First-principles data

Rb6PbO5 in I4mm was studied in PBE, where its mean atomic volume equals 22.4 Å3/atom.
cubic Laves phase Al2La (at 3 GPa) was studied in PBEsol, where its a equals 7.958 Å, its calculated density equals 5.084 g/cm3, its mean distance to the closest neighbouring atom equals 2.975 Å, its minimum first-shell distance around La equals 3.299 Å, its first-shell La bond distance (max.) equals 3.446 Å and its volumetric strain equals -3.821 %. As measured, Al2La (C15 Cu2Mg type, Fd-3m) at ambient pressure has a = 8.145 Å. As measured, Al2La (Fd-3m) at ambient pressure has a density of 4.74 g/cm³ (X-ray density).
ordered Ge0.25Si0.75O2 in P321, trigonal (P321 ordering, 50% unlike pairs) was studied in MACE-MPA-0+D3(BJ) (machine-learned potential), where its formation energy from the elements equals -2.67 eV per atom.
Within optB88-vdW, WNb in Cmmm, orthorhombic (+1.5% uniaxial deformation along [010], cell otherwise fixed) (remark: without LO-TO splitting) is found to have a highest Γ-point phonon frequency of 220 cm⁻¹.
ordered HgSe0.5S0.5 in P-4m2, tetragonal ((100) in-plane biaxial strain of -3.6%, no out-of-plane cell relaxation) was studied in SevenNet-l3i5 (machine-learned potential), where its energy relative to the unstrained structure equals 25.91 meV/atom and its average of the two in-plane principal stresses (tension taken as positive) equals -4.280 GPa.
ordered Sc0.25In0.25Al0.5N in I-4, tetragonal was studied in PW91 (remark: doubtful: it includes the strain energy of another functional's geometry), where its formation energy from the elements equals -1.06 eV per atom.
Within vdW-DF-cx, AlGa2Sb3 in Imm2, orthorhombic (under uniaxial strain of +3% in the [100] direction) is found to have a mean atomic volume of 30.1 Å3/atom.
PbZnTe2 in I4/mcm (at 8 GPa) was studied in r2SCAN+SOC, where its calculated band gap equals 0.00 eV.
IrRu3 in P-3m1, trigonal (under biaxial strain of +1% in the (11-20) plane) was studied in SCAN, where its D(E) averaged from about 0.2 eV below to about 0.2 eV above EF equals 0.790 states/eV per atom.
Within PET-OMat-S (machine-learned potential), B2 ZrPt is found to have a mean atomic volume of 18.9 Å3/atom. In the lab, it shows a volume of 18.13 Å³/atom (diffraction).
Be3InPSb2 in P-6m2 was studied in PBE, where its formation energy from the elements equals 0.08 eV per atom.
CuMnP in P-62m, hexagonal was studied in MACE-MPA-0 (machine-learned potential), where its shear modulus (VRH average) equals 41.24 GPa, its modulus of elasticity (Hill average) equals 101.8 GPa, its elastic modulus C11 equals 114.7 GPa, its elastic modulus C12 equals 33.81 GPa, its elastic modulus C13 equals 38.62 GPa and its elastic modulus C33 equals 122.2 GPa.